First-principles data

Ga2NiMn (P4/mmm) by MACE-MPA-0 (machine-learned potential) (remark: doubtful: it relaxed to a cell whose proportions differ from the given one's by over 8%) => stiffness matrix element C44 74.32 GPa, isotropic Poisson ratio (VRH) 0.353, polycrystalline P-wave velocity 4.631 km/s, polycrystalline shear wave velocity 2.206 km/s, Debye temperature derived from elastic moduli 313.0 K
Cu4GeTe5 (R-3m), in the Sn4GeTe5 lattice by DFT (PBEsol) (remark: doubtful) => density of states N(E) averaged over approximately E_F ± 0.2 eV 0.622 states/eV per atom
Ir3PdCa2Ge2P2 (C2) by M11-L => density of states N(E) averaged over approximately E_F ± 0.2 eV 0.425 states/eV per atom
NiCo6Ti5 (Immm) by r2SCAN meta-GGA => mean atomic volume 12 Å^3/atom
Pd6LaAs (P4/mmm) by WC => density of states N(E) averaged over approximately E_F ± 0.2 eV 0.449 states/eV per atom
Sc2AgZn (Pmma) by optB88-vdW => density of states N(E) averaged over approximately E_F ± 0.2 eV 0.878 states/eV per atom
AlRu2Lu3 (P4/mmm) by PBEsol+DMFT => largest persistent d-electron local moment in the paramagnet 0.069 Bohr magnetons, largest instantaneous d-electron local moment 1.443 Bohr magnetons, QP mass enhancement 1.064
rock-salt GaAs (Fm-3m) by PET-OMAD-S (machine-learned potential) => mean atomic volume 19 Å^3/atom [lab value: GaAs (F-43m): volume 22.59 Å³/atom (diffraction)]
MoTaCr2C4 (Pmm2), [010] axis strained uniaxially by +1.5% by r2SCAN meta-GGA => density of states N(E) averaged over approximately E_F ± 0.2 eV 0.475 states/eV per atom, strain energy 4.694 meV/atom, σ_uniaxial (tensile > 0) 10.53 GPa
Bi2InTe4 (R3m), R3m ordering, 10% unlike pairs by rev-vdW-DF2 => mean atomic volume 33 Å^3/atom
Pd3CoTi8 (P4/mmm), under biaxial strain of +3% in the (110) plane by DFT (PBEsol) (remark: doubtful) => largest on-site spin moment 0.586 Bohr magnetons
CaAg2SiS4 (Pmn2_1) by SCAN => median optical transition energy 6.277 eV
AlLaP2O6 (R-3m), at a pressure of 15 GPa by LC-ωPBE => calculated band gap 9.7 eV
Zn7Ir (Fm-3m) by DFT (PBEsol) (remark: without LO-TO splitting) => highest-frequency Γ mode without LO–TO splitting 226 cm^-1
SnSi4O9 (C2) by HSE06 hybrid DFT => bulk modulus B_0 127 GPa
ZrTe (P6_3mc) by vdW-DF-cx => calculated band gap 0.0 eV
NaHSe (P21/m) by DFT (PBEsol) => harmonic mean of the directional hole effective masses 0.566 m_0, G_VRH 7.19 GPa, isotropic Young's modulus in the Voigt–Reuss–Hill (VRH) scheme 19.27 GPa, isotropic Poisson ratio (VRH) 0.340, polycrystalline P-wave velocity 3.126 km/s
Ni8As2P (C2/m), +1.6% biaxial (001) strain at constant perpendicular cell length by r2SCAN meta-GGA => density of states N(E) averaged over approximately E_F ± 0.4 eV 0.574 states/eV per atom, strain energy 7.414 meV/atom, average in-plane stress (tensile positive) 6.222 GPa
Fe11TiDyC (Imm2) by DFT (PBE) => lattice constant a 4.823 angstrom, b-axis length 8.534 angstrom, lattice parameter c 8.474 angstrom
ordered ScCuGe0.5Si0.5Sb (P-4m2) by PET-OMat-S (machine-learned potential) (remark: without LO-TO splitting) => highest-frequency Γ mode without LO–TO splitting 245 cm^-1
FeTeCl7 (P1), at 4 GPa by r2SCAN+D3(BJ) => lattice constant a 6.047 angstrom, b-axis length 7.841 angstrom, lattice parameter c 9.223 angstrom, mass per unit volume 3.388 g/cm3, mean NN distance 2.233 angstrom, d_min(Cl–first shell) 2.116 angstrom [lab value: FeTeCl7 (P1): a = 6.539, b = 8.388, c = 9.966 Å (X-ray diffraction, on the paper's own axes)]
TiSn2O4 (P4_2/mbc), under biaxial strain of +4.5% in the (001) plane by PET-OMat-S (machine-learned potential) => mean atomic volume 17 Å^3/atom
ordered Hf0.5Ti0.5RuN (Pm) by SCAN => density of states N(E) averaged over approximately E_F ± 0.2 eV 0.338 states/eV per atom
C28H14Cl2N4 (P-1) by M06-SX => calculated lowest direct band-gap energy E_dir 0.491 eV
Pd2AuCuSn4 (P-3m1) by r2SCAN+rVV10 => density of states N(E) averaged over approximately E_F ± 0.2 eV 0.324 states/eV per atom
Zn2AuAgY4 (Pmm2) by MACE-MPA-0 (machine-learned potential) => bulk modulus B_0 64 GPa
PtNiSi2 (Pmc2_1) by vdW-DF-C09 => formation energy per atom -0.6 eV/atom
Ni2TaP2 (P-3m1) by DFT (PBEsol) => softest optical mode frequency at q = 0 (negative if unstable) 146.8 cm^-1
KCN (Cc), at 1 GPa by DFT (PBEsol) => threshold energy for strong absorption (10 per micrometer) 6.126 eV, R(589 nm) 5.387 %, n(589 nm) 1.605, k (589 nm) 0.000, n(193 nm) 2.080, k (193 nm) 0.291 [lab value: KCN (Fm-3m) at ambient pressure: refractive index 1.41 (single crystal, at 589 nm, 298 K)]
TlTiBr6 (R-3) by DFT (PBEsol) => mean atomic volume 29 Å^3/atom
RuOCl2 (Immm), at a pressure of 2 GPa by rVV10 => density of states N(E) averaged over approximately E_F ± 0.2 eV 0.262 states/eV per atom, mean carrier speed at the Fermi energy 6.797 10⁵ m/s
RbLiHgTe2 (I-4m2), on the lattice of CsLiHgTe2 by AM05 => bulk modulus B_0 16 GPa